DFT results

crystal	space group	system	observed	functional	remark	volume [Å³/atom]
In2BNSb2	Cm	-	-	r2SCAN+SOC	-	22
CaMg2Zn3	P4/mmm	-	-	optPBE-vdW	-	20
W3Mo5	Fmmm	-	-	r²SCAN	-	16
rhombohedral In3Ga3AlAs7	R3m	-	-	r²SCAN	-	25
tetragonal Ti4W	I4/m	-	-	r2SCAN+rVV10	-	17
tetragonal AlB4N5	I-4	+3% isotropic strain within the (001) plane	-	rSCAN	-	7
cubic BaF2	Fm-3m	started as fluorite	volume = 19.86 Å³/atom (diffraction)	PET-MAD-S 1.6 (machine-learned potential)	-	20
orthorhombic In2Al2NP3	Pmm2	ε_[010] = +1.5%, uniaxial	-	GFN1-xTB (tight binding)	-	21
Cu2HfP2	P-3m1	-	-	PET-MAD-S 1.6 (machine-learned potential)	-	15
monoclinic Cs2SiS3	C2/m	-	-	PET-MAD-S 1.6 (machine-learned potential)	-	34
H4CrO2Br2	C2/m	-	-	HSE06	doubtful: it relaxed to a cell whose proportions differ from the given one's by over 8%	16
hexagonal Cu3N	P6322	-	Cu3N (Pm-3m): volume = 13.87 Å³/atom (diffraction)	r²SCAN	-	11